[r2SCAN+rVV10] EuGeS4Zn [Fddd, orthorhombic]: Eu spin moment = 6.80 μ_B
[RPBE] PrScO3 [Pnma]: lattice constant a = 5.896 Å, length of lattice vector b = 8.195 Å, lattice constant c = 5.687 Å; vs measured: a = 5.78, b = 8.024, c = 5.607 Å (orthorhombic perovskite, Pnma setting, powder X-ray diffraction, on the paper's own axes)